First-principles data

With TPSS, we obtain for PbAl2HfO6 (R32) (remark: doubtful: it includes the strain energy of another functional's geometry) an E_form of -2.65 eV/atom.
Calculations on TiMo3N4 (P2/m) (in the HfMo3N4 lattice) with BLYP yield a density of states N(E) averaged over approximately E_F ± 0.2 eV of 0.524 states/eV per atom.
With PET-MAD-S 1.6+D3(BJ) (machine-learned potential), we obtain for vacancy-ordered double perovskite cesium hafnium iodide an average volume per atom of 42.8 A^3/atom. When it is measured, the volume is 43.46 Å³/atom (diffraction).
With DFT-LDA, we obtain for BaCdPF (P4/nmm) (ε_biax = +4.5% in the (001) plane) a lattice constant a of 4.444 Å, a lattice constant c of 8.709 Å, a D_calc of 5.786 g/cc, an average nearest-neighbour interatomic distance of 2.647 Å, a shortest Cd nearest-neighbour distance of 2.696 Å and a longest Cd–X distance (X = first-shell neighbor) of 3.143 Å. In experiments on unstrained BaCdPF (P4/nmm), a = 4.33 Å (powder).
Calculations on Y4AgHg2In (R-3m) with r²SCAN yield a lattice constant a of 5.232 Å, a lattice constant c of 25.70 Å, a D_calc of 8.008 g/cc, an average nearest-neighbour interatomic distance of 3.148 Å, a shortest Ag nearest-neighbour distance of 3.143 Å and a longest Ag–X distance (X = first-shell neighbor) of 3.186 Å.
Calculations on TaNbSb2 (Imm2) with MACE-MPA-0 (machine-learned potential) yield a min. optical phonon freq. at Γ (imag. as negative) of 99.67 cm⁻¹.
With GGA-PBE, we obtain for a 2D slab of ordered SnS0.5Se1.5 a calculated minimum direct band gap of 0.942 eV.
Calculations on SnGe2Sb2Se6 (R3m) with rSCAN yield a calculated E_g of 0.00 eV.
With GGA-PBE, we obtain for a 2D slab of cupric oxide (in the SnO lattice) a workfunction of 4.84 eV.
With PET-OMat-S (machine-learned potential), we obtain for In2Ga3Sb5 (R3m) a min. optical phonon freq. at Γ (imag. as negative) of 26.05 cm⁻¹.
Calculations on CoSnH3 (Cmcm) (at 4 GPa) with r²SCAN+rVV10 yield a density of states N(E) averaged over approximately E_F ± 0.2 eV of 0.321 states/eV per atom.
With EAM (force field), we obtain for TaCo3 (R-3m) (+4.5% [0001] uniaxial strain, lateral dimensions fixed) an energy relative to the unstrained structure of 24.70 meV per atom and a σ (uniaxial, tension positive) of 13.76 GPa.
With BLYP, we obtain for Ge3Si3N8 (R3) a CBM effective mass of 0.38 m_0.
With PW91, we obtain for a 2D slab of ordered W0.5Mo0.5S2 a VBM depth below vacuum of 5.86 eV.
Calculations on ZrTiSe2Te2 (P2/m) with DFT-LDA yield a density of states N(E) averaged over approximately E_F ± 0.2 eV of 0.317 states/eV per atom.
With Tersoff (force field), we obtain for hexagonal-diamond germanium (strained +1.5% in shear between [1-100] and [0001]) (remark: without LO-TO splitting) a highest-frequency Γ mode without LO–TO splitting of 333 cm⁻¹. When unstrained Ge (4-layer polytype, P63/mmc) is measured, the highest zone-centre phonon is 299 cm⁻¹ (powder, Raman).
With GGA-PBE, we obtain for a sheet of In3Al2GaSe6 (remark: doubtful) a VBM depth below vacuum of 6.16 eV.
With HSEsol, we obtain for manganese telluride (Cmc21) (+1.5% [010] uniaxial strain, lateral dimensions fixed) (remark: doubtful: the step to a band edge, which was taken from another method's bands, may not hold here) a calculated E_g of 2.90 eV. Experimentally, unstrained MnTe (NiAs type, P63/mmc) has a band gap of 1.27 eV.
With DFT-LDA, we obtain for ordered Ge0.75Si0.25 (P-3m1) (ε_biax = +2% in the (11-20) plane) a lattice constant a of 3.975 Å, a lattice constant c of 13.20 Å, a D_calc of 4.588 g/cc, an average nearest-neighbour interatomic distance of 2.422 Å, a shortest Ge nearest-neighbour distance of 2.412 Å and a longest Ge–X distance (X = first-shell neighbor) of 2.488 Å.
Calculations on HfWN2 (P-6m2) (-1.6% uniaxial deformation along [0001]) with WC yield a density of states N(E) averaged over approximately E_F ± 0.2 eV of 0.356 states/eV per atom.
With MACE-MPA-0 (machine-learned potential), we obtain for Nb3TiC3Si (P3m1) an isotropic shear modulus μ (Hill approximation) of 119.8 GPa, a polycrystalline Young's modulus (Hill) of 305.0 GPa, an elastic stiffness constant C11 of 391.9 GPa, an elastic stiffness constant C12 of 150.9 GPa, an elastic stiffness constant C13 of 161.6 GPa and an elastic stiffness constant C33 of 298.1 GPa.
With TPSS, we obtain for a 2D slab of indium monosulfide (ΔL/L_0 = +1.5% along the in-plane direction orthogonal to a shortest lattice vector, other dimensions clamped) a VBM depth below vacuum of 6.41 eV.
With PET-OMat-S (machine-learned potential), we obtain for ordered Ge2.5Si0.5N4 (F-43m) (+1.5% uniaxial deformation along [111]) an energy relative to the unstrained structure of 3.438 meV per atom and a σ (uniaxial, tension positive) of 7.378 GPa.
Calculations on monoclinic indium monoselenide with r²SCAN+D3(BJ) (remark: doubtful: it includes the strain energy of another functional's geometry) yield a ΔE relative to R3m of 22.55 meV per atom.